| Crystal | Space group | Theory | Remark | Calculated least direct gap [eV] | measured |
|---|---|---|---|---|---|
| HoVO4 | I41/amd | PBE0 | 4f levels left out | 5.35 | band gap = 3.79 eV (optical absorption) |
| skutterudite IrSb<sub>3</sub> | - | HSE06+D3 | - | 0.93 | - |
| orthoferrosilite (FeSiO<sub>3</sub>) | - | B3LYP | - | 3.66 | - |
| α-BeBr<sub>2</sub> | - | HSEsol | - | 6.67 | - |